DFT results

Task: estimate the PBE result for a CuSn4(110) slab [#68] (d_slab = 11.1 Å) (remark: doubtful).
Answer: density of states within about 0.2 eV of the Fermi energy 0.454 states/eV per atom

In the lab, SnF2 (monoclinic, C2/c) shows a Debye temperature of 198.4 K (single crystal, 293 K, from elastic constants, from Hill average velocities).
Q: What does PET-MAD-S 1.6 (machine-learned potential) give for SnF2 [Fm-3m]?
A: The polycrystalline longitudinal sound velocity is 4.571 km/s, the shear sound speed (polycrystalline) is 2.018 km/s and the elastic Debye temperature θ_D is 267.3 K.

Task: estimate the PBEsol result for a thin (110)-oriented layer of RhPd (thickness ≈ 8 Å, indexed as {100} in the underlying cubic cell).
Answer: E_vac − E_F 5.20 eV

Task: estimate the PBEsol result for a ScGaO3(100) slab [#12] (d_slab = 12.5 Å).
Answer: mean nearest-neighbour distance 1.884 Å, z_max − z_min of the slab's atomic positions 10.38 Å and minimum interatomic distance 1.823 Å

Task: estimate the r2SCAN result for Y2Al2GeSi [#12].
Answer: density of states within about 0.4 eV of the Fermi energy 0.282 states/eV per atom

Q: What does SCAN give for the neutral H_i defect in NaAlSi [#129] (24 atoms/cell) (remark: doubtful: the average over energy may be far from the value at the Fermi level itself, and can even change the other way)?
A: The density of states within about 0.4 eV of the Fermi energy is 0.139 states/eV per atom.

As measured, bulk BaBiO2Cl (Cmcm) has a band gap of 3.71 eV (powder, UV-vis diffuse reflectance).
Task: estimate the HSE06 result for the (100) surface of BaBiO2Cl [Cmcm] (11.6 Å film).
Answer: calculated E_gap 3.05 eV

Q: What does PBE give for Li4SeS [P4/mmm]?
A: The average ε_∞ is 4.088, the static refractive index n(0) averaged over directions is 2.022 and the refractive index difference n_e − n_o is 0.001.

Q: What does RPBE give for a Fe4Co(001) slab [#12] (d_slab = 10.3 Å) (remark: doubtful)?
A: The density of states within about 0.2 eV of the Fermi energy is 2.131 states/eV per atom.

Task: estimate the PBEsol result for the (110) surface of Fe3PtPd2 [P4/mmm] (3.8 Å film).
Answer: E_vac − E_F 4.61 eV

Q: What does PBEsol give for the Cl_O defect (12-fold site) in lanthanum sesquioxide [#12] (-4.5% biaxial strain in the (11-20) plane, 1/15 doping)?
A: The substitution energy is 3.67 eV.

Task: estimate the WC result for a B1 scandium(III) nitride(001) slab (d_slab = 4.5 Å).
Answer: CBM depth below vacuum 2.94 eV

Task: estimate the SCAN result for the Mn_Ni defect in nickel monoaluminide [#65] (biaxial ε_∥ = +1.6% on (110), 25% Mn).
Answer: density of states within about 0.4 eV of the Fermi energy 0.328 states/eV per atom

Q: What does PBEsol give for the (100) surface of CoP [Pnma] (5.0 Å film)?
A: The surface energy is 2.46 J m⁻².

Q: What does r2SCAN give for a ZrPtSi2(100) slab [#31] (d_slab = 8.1 Å) (remark: doubtful: it includes the strain energy of another functional's geometry)?
A: The surface energy is 1.17 J m⁻².

Q: What does PBE give for Ga3Al2As3Sb2 [I-4m2]?
A: The ΔE_f is -0.27 eV/atom.

Task: estimate the r²SCAN+D3(BJ)-ATM result for the (110) surface of TiZrC2 [P4/mmm] (11.4 Å film).
Answer: E_vac − E_F 4.11 eV

Task: estimate the PBE result for the (11-20) surface of Ba2PCl [R-3m] (4.6 Å film).
Answer: valence band maximum below the vacuum level 2.99 eV

Experiment gives Si3N4 (amorphous) an electron affinity of 2 eV.
Q: What does PBEsol give for the (0001) surface of beta-Si3N4 [P63/m] (4.4 Å film)?
A: The CBM depth below vacuum is 4.63 eV.

In experiments on CuAsS (Pnma), the volume is 19.37 Å³/atom (diffraction).
Q: What does PET-OMat-S (machine-learned potential) give for lautite (CuAsS) [#62]?
A: The volume per atom is 19.7 Å^3/atom.

Q: What does HSE06@PBE give for a sheet of 1T-HfS2 [P-3m1] (1 layer)?
A: The calculated direct gap E_g,dir is 3.158 eV.

Task: estimate the PET-OMat-S+D3(BJ) (machine-learned potential) result for HfSnO4 [#11].
Answer: volume per atom 11.7 Å^3/atom

Q: What does PBE give for an IrPt(010) slab [#59] (d_slab = 9.6 Å)?
A: The density of states within about 0.2 eV of the Fermi energy is 1.524 states/eV per atom.

Q: What does PBE give for ZrCuInBi [P4/nmm]?
A: The ΔE_f is -0.13 eV/atom.

Q: What does PW91 give for TiLi [P4/nmm]?
A: The density of states within about 0.4 eV of the Fermi energy is 0.772 states/eV per atom.

Q: What does PET-OMat-S (machine-learned potential) give for a NbNi2In(110) slab [#123] (d_slab = 8.9 Å)?
A: The surface energy is 1.29 J m⁻².

Task: estimate the SCAN result for cubic caesium lead bromide [#221].
Answer: calculated E_gap 1.89 eV

Task: estimate the HSE06@PBE result for CdZn2O3 [#5].
Answer: calculated E_gap 1.71 eV

Experimentally, bulk TaSi2 (P6222) has a band gap of 0 eV (a metal, no gap).
Task: estimate the LDA result for a C40 tantalum disilicide(0001) slab [#180] (d_slab = 10.9 Å).
Answer: calculated E_gap 0.00 eV

Task: estimate the WC result for a Rb2OsBr6(111) slab [#225] (d_slab = 17.9 Å).
Answer: calculated E_gap 0.00 eV

Task: estimate the PBE result for a 2D form of HfTaSe4.
Answer: E_vac − E_F 4.87 eV

Task: estimate the PBE result for Cd4HgTe5 [#44].
Answer: electron effective mass m* 0.04 m₀